Computed values

crystal  space group  case  observed  method  remark  phonon-limited resistivity at 300 K [μΩ cm]
rock-salt LaO  Fm-3m  -1.5% biaxial strain in the (001) plane  unstrained LaO (NaCl type, Fm-3m): resistivity 270 μΩ cm (300 K)  r2SCAN  doubtful  30
HfNb2Mo3  Cmmm  -  -  r2SCAN  -  14
TiRhP  P-62m  -  -  PBEsol  doubtful  115
Au  Fm-3m  +0.75% uniaxial strain along [111]  unstrained Au (Fm-3m): resistivity 2.214 μΩ cm (polycrystal, 293 K, handbook value)  PBEsol  -  2